Calculated properties

trigonal InB2P2Sb (P3m1) was studied in HSE06 hybrid DFT, where its volume equals 18.1 Å³ per atom.
Within EDIP (force field), tetragonal SiC (carborundum) (P42/mnm) ((001)-plane biaxial strain: -0.8%) is found to have a volume of 11.2 Å³ per atom. When unstrained SiC (R3m) is measured, the volume is 10.35 Å³/atom (diffraction).
tetragonal SnPbSr2O (P4/mmm) was studied in HSE06 hybrid DFT, where its volume equals 26.3 Å³ per atom.
Within rVV10, litharge (plumbous oxide) is found to have a volume of 20.8 Å³ per atom. In experiments on it, the volume is 19.84 Å³/atom (diffraction).
tetragonal Co4Mn3Si (I4/mmm) was studied in r2SCAN+rVV10, where its volume equals 11.1 Å³ per atom.
Within r2SCAN+SOC, cubic AgTi3 (Pm-3n) ((001)-plane biaxial strain: -1%) is found to have a volume of 16.5 Å³ per atom. In the lab, unstrained AgTi3 (P4/mmm) shows a volume of 17.31 Å³/atom (diffraction).
NbRuCuAl (F-43m) was studied in HSE06 hybrid DFT, where its volume equals 14.3 Å³ per atom.
monoclinic SiCl4 (silicon(IV) chloride) (C2/c) (under an applied pressure of 3 GPa) was studied in HSE06+D3(BJ), where its volume equals 22.7 Å³ per atom.
Within GFN1-xTB (tight binding), orthorhombic ordered In0.5Ga0.5P (Cmmm) is found to have a volume of 25.4 Å³ per atom.
rhombohedral BiRb2CsF6 (R3) ((0001)-plane biaxial strain: -0.5%) was studied in r2SCAN+SOC, where its volume equals 23.2 Å³ per atom.
tetragonal Au2Nb3 (I4/mmm) ((001)-plane biaxial strain: +1.2%) was studied in HSE06 hybrid DFT, where its volume equals 17.8 Å³ per atom. As measured, unstrained Au2Nb3 (I4/mmm) has a volume of 17.34 Å³/atom (diffraction).
orthorhombic TeO2 (tellurium(IV) oxide) (Aea2) was studied in PBEsol+D3(BJ) (remark: doubtful: it relaxed to a cell whose proportions differ from the given one's by over 8%), where its volume equals 13.3 Å³ per atom. Experimentally, TeO2 (P41212) has a volume of 14.70 Å³/atom (diffraction).
hexagonal CaTe (calcium monotelluride) (P63/mmc) (under uniaxial strain of +0.5% in the [1-100] direction) was studied in PET-OMat-S+D3(BJ) (machine-learned potential), where its volume equals 31.6 Å³ per atom. When unstrained CaTe (Fm-3m) is measured, the volume is 31.93 Å³/atom (diffraction).
InSe (C2/m) was studied in r2SCAN+rVV10 (remark: doubtful: it relaxed to a cell whose proportions differ from the given one's by over 8%), where its volume equals 26.6 Å³ per atom.
monoclinic W2NbS4Te2 (Cm) (under an applied pressure of 4.5 GPa) was studied in BEEF-vdW, where its volume equals 19.9 Å³ per atom.
hexagonal AlRh3 (P63/mmc) was studied in PET-MAD-S 1.6 (machine-learned potential), where its volume equals 13.6 Å³ per atom.
RbCuS (I4/mmm) (started as I4/mmm) was studied in r2SCAN meta-GGA, where its volume equals 32.8 Å³ per atom.
monoclinic Ag3ScAs2O8 (C2/m) was studied in GGA-PBEsol, where its volume equals 13.1 Å³ per atom.
Within GGA-PBEsol, orthorhombic ScSbO4 (Cmmm) (under uniaxial strain of +0.8% in the [010] direction) is found to have a volume of 12.0 Å³ per atom.
trigonal ordered Rb3TeSe0.5S0.5 (P3) was studied in r2SCAN+SOC, where its volume equals 41.7 Å³ per atom.
tetragonal TaZr4ScSi4 (P4/m) was studied in GGA-PBEsol, where its volume equals 17.7 Å³ per atom.
tetragonal MoTaSi2P2 (P4mm) was studied in BEEF-vdW, where its volume equals 14.8 Å³ per atom.
Within GFN1-xTB (tight binding), 3R-tungsten(IV) sulfide (R3m) (under uniaxial strain of +1.2% in the [1-100] direction) (remark: doubtful: it relaxed to a cell whose proportions differ from the given one's by over 8%) is found to have a volume of 17.1 Å³ per atom. Experiment gives unstrained WS2 (R3m) a volume of 17.74 Å³/atom (diffraction).
trigonal B2Al4Sb5As (P3m1) was studied in GGA-PBEsol, where its volume equals 24.3 Å³ per atom.
orthorhombic ordered LaTa0.5Nb1.5Ir2 (C222) was studied in GGA-PBEsol, where its volume equals 20.7 Å³ per atom.
Within PET-MAD-S 1.6 (machine-learned potential), monoclinic ordered Cs0.4Na0.6H (C2/m) is found to have a volume of 20.4 Å³ per atom.
Within HSE06 hybrid DFT, In3AlP2Sb2 (Cm) is found to have a volume of 28.5 Å³ per atom.
Within GGA-PBEsol, Cs3AsO4 (P63) is found to have a volume of 28.9 Å³ per atom. Experiment gives Cs3AsO4 (Pnma) a volume of 23.30 Å³/atom (diffraction).
LaSbAs2O8 (I-4) was studied in r2SCAN meta-GGA, where its volume equals 12.7 Å³ per atom.
Within PET-OMat-S (machine-learned potential), trigonal NaGeAs (P3m1) is found to have a volume of 24.5 Å³ per atom.
Within vdW-DF3-opt1, Li2O (Pnma) is found to have a volume of 7.6 Å³ per atom. Experiment gives Li2O (Fm-3m) a volume of 8.18 Å³/atom (diffraction).
Si5Ge3Sn2 (R3m) (at 2 GPa) was studied in GFN1-xTB (tight binding), where its volume equals 23.9 Å³ per atom.